TiMoN2 (space group P-6), substitutional niobium on the molybdenum site (site 1 of 3), 16.7% Nb by SCAN => near-Fermi-level density of states (DOS, window half-width ≈ 0.4 eV) 0.161 states/eV per atom
fcc copper, neutral oxygen at an interstitial site, 27-atom cell by DFT-LDA => near-Fermi-level density of states (DOS, window half-width ≈ 0.4 eV) 0.284 states/eV per atom
LiCuBi2O6 (space group R32) by DFT (PBEsol) => near-Fermi-level density of states (DOS, window half-width ≈ 0.4 eV) 0.338 states/eV per atom
ZrPtSi2 (space group Pmc2_1), neutral vacancy on the platinum sublattice, 32-atom cell by DFT (PBE) => near-Fermi-level density of states (DOS, window half-width ≈ 0.4 eV) 0.467 states/eV per atom
CsMn2P2 (space group I4/mmm) by DFT-LDA => near-Fermi-level density of states (DOS, window half-width ≈ 0.4 eV) 0.775 states/eV per atom, near-EF spin polarization -54.65 %, max. atomic spin moment ms 1.642 μ_B; vs expt.: ordered moment 2.94 μB (for Mn, 3.5 K, neutron powder diffraction)
TaSi3C2Ge2 (space group Pm), substitutional boron on the carbon site (4-fold site), 12.5% B by r²SCAN+SOC => near-Fermi-level density of states (DOS, window half-width ≈ 0.4 eV) 0.250 states/eV per atom
tetragonal tungsten disilicide, under -0.5% of biaxial strain in the (001) plane by RPBE => near-Fermi-level density of states (DOS, window half-width ≈ 0.4 eV) 0.152 states/eV per atom
ZrTi3Si8 (space group C222) by revPBE => near-Fermi-level density of states (DOS, window half-width ≈ 0.4 eV) 0.354 states/eV per atom